## Ba2CaP2 (Ibam, orthorhombic)
HSE06 hybrid DFT results
calculated min. direct gap: 1.15 eV

## Zn3Al2S6 (R3, rhombohedral)
HSE06 hybrid DFT results
calculated min. direct gap: 3.77 eV

## La4O4Se3 (Amm2)
r2SCAN meta-GGA results
calculated min. direct gap: 1.86 eV
measured: optical gap = 1.9 eV (roughly, at an unstated temperature, by diffuse reflectance)

## Sr2CdTeO6 (P21/c)
HSE06 hybrid DFT results
calculated min. direct gap: 3.62 eV
measured: band gap = 3.8 eV (powder, diffuse reflectance)

## AgCuZnGeTe4 (I-4, tetragonal)
HSE06 hybrid DFT results
calculated min. direct gap: 0.99 eV
calculated E_gap with SO coupling: 0.73 eV

## Na3AlF6 (Immm)
HSE06 hybrid DFT results
calculated min. direct gap: 8.32 eV

## FeAlO3 (R3c, rhombohedral)
HSE06 hybrid DFT results
calculated min. direct gap: 3.90 eV

## rhombohedral BiAlO3 (R3c)
HSE06 hybrid DFT results
calculated min. direct gap: 4.08 eV

## Bi2O2(SO4) (C2/c)
HSE06 hybrid DFT results
calculated min. direct gap: 4.33 eV

## NaZnP (P4/nmm, tetragonal)
HSE06 hybrid DFT results
calculated min. direct gap: 1.77 eV

## CaLa3MgAlO8 (Amm2, orthorhombic)
HSE06 hybrid DFT results
calculated min. direct gap: 4.36 eV
calculated E_gap with SO coupling: 4.27 eV
density ρ: 5.91 g/cc
E_compound − E_competing phases: 44 meV atom⁻¹

## NaZn2GaTe4 (I-42m, tetragonal)
HSE06 hybrid DFT results
calculated min. direct gap: 1.98 eV

## Sr2GdMoO6 (P21/c, monoclinic)
HSE06 hybrid DFT results
calculated min. direct gap: 1.34 eV
density ρ: 6.18 g/cc
E_compound − E_competing phases: 17 meV atom⁻¹

## silicon chloride trifluoride (Cmc21, orthorhombic)
HSE06 hybrid DFT results
calculated min. direct gap: 8.04 eV

## BiSbSe3 (Pnma, orthorhombic)
HSE06+D3 results
calculated min. direct gap: 1.27 eV
density ρ: 7.25 g/cc
E_compound − E_competing phases: -2 meV atom⁻¹

## Zn2GeSiP4 (I-4, tetragonal)
HSE06 hybrid DFT results
calculated min. direct gap: 2.07 eV

## CuTaO3 (R-3c, rhombohedral)
HSE06 hybrid DFT results
calculated min. direct gap: 2.14 eV
calculated E_gap with SO coupling: 2.06 eV
measured: band gap = 2.23 eV (powder, diffuse reflectance)

## indium sulphide (Cc, monoclinic)
HSE06 hybrid DFT results
calculated min. direct gap: 2.13 eV
density ρ: 3.95 g/cc
E_compound − E_competing phases: 24 meV atom⁻¹
measured: In2S3 (β, I41/amd): smallest direct gap = 2.0 eV (300 K, optical), density = 4.63 g/cm³ (300 K)

## KNa2Mg2H7 (I4/mmm, tetragonal)
HSE06 hybrid DFT results
calculated min. direct gap: 4.87 eV

## BaLa8CoSi6O26 (P3, trigonal)
HSE06 hybrid DFT results
calculated min. direct gap: 5.12 eV

## Cu2SnS3 (Cc)
HSE06 hybrid DFT results
calculated min. direct gap: 0.59 eV

## MgGaO(PO4) (C2/c)
r2SCAN meta-GGA results
calculated min. direct gap: 5.30 eV

## lithium bichromate (C2/c, monoclinic)
HSE06 hybrid DFT results
calculated min. direct gap: 3.90 eV

## pyrochlore Lu2Mn2O7
HSE06 hybrid DFT results
calculated min. direct gap: 2.80 eV